Simulation summary

| Formula | Space group | System | lab value | Theory | Remark | Result |
|---|---|---|---|---|---|---|
| Al3PAs2 | #119 | - | - | DFT (PBEsol) | - | formation enthalpy -0.48 eV atom⁻¹ |
| BaHSCl | P63mc | - | - | DFT (PBEsol) | - | formation enthalpy -1.57 eV atom⁻¹ |
| CrNiSe2 | #162 | - | - | DFT (PBEsol) | not the ground state; without LO-TO splitting | top zone-centre optical mode 234 cm⁻¹ |
| Sr3Sc2Au2O5Se2 | #139 | - | - | MACE-MPA-0 (machine-learned potential) | - | compression modulus 88 GPa |
| strontium carbonate | #160 | uniaxially strained by -1% along [1-100] | - | BEEF-vdW | - | energy difference ΔE with respect to the unstrained lattice 0.521 meV atom⁻¹; axial stress under uniaxial loading (tensile positive) -1.051 GPa |
| 2H-silicon carbide | #186 | uniaxially strained by +1% along [11-20] | unstrained SiC (P63mc): volume = 10.34 Å³/atom (diffraction) | Tersoff (force field) | - | atomic volume 10.2 Å^3/atom |
| MgBeGe2Sb4 | #82 | - | - | MACE-MPA-0 (machine-learned potential) | without LO-TO splitting | top zone-centre optical mode 423 cm⁻¹ |
| Sc6Cu4AlIn | I4/mmm | - | - | DFT (r2SCAN) | - | density 5.039 g/cm3; average nearest-neighbor distance ⟨d_NN⟩ 2.832 Å; a-axis lattice constant 4.624 Å; unit-cell edge length c 20.52 Å; average distance from Al to its 14 nearest neighbors 3.161 Å; average distance from In to its 14 nearest neighbors 3.162 Å |